Computed values

zinc blende gallium(III) nitride, uniaxial strain ε = +0.8% along [001] / Tersoff (force field) (remark: without LO-TO splitting) / highest phonon wavenumber at q = 0 (without LO–TO splitting): 785 cm-1; vs lab value: unstrained GaN (F-43m): highest zone-centre phonon 552 cm⁻¹
columbite titania, uniaxial strain ε = -1.5% along [001] / SevenNet-l3i5+D3(BJ) (machine-learned potential) (remark: without LO-TO splitting) / highest phonon wavenumber at q = 0 (without LO–TO splitting): 793 cm-1; vs lab value: unstrained TiO2 (rutile, P42/mnm): highest zone-centre phonon 826 cm⁻¹ (Raman-active B2g mode)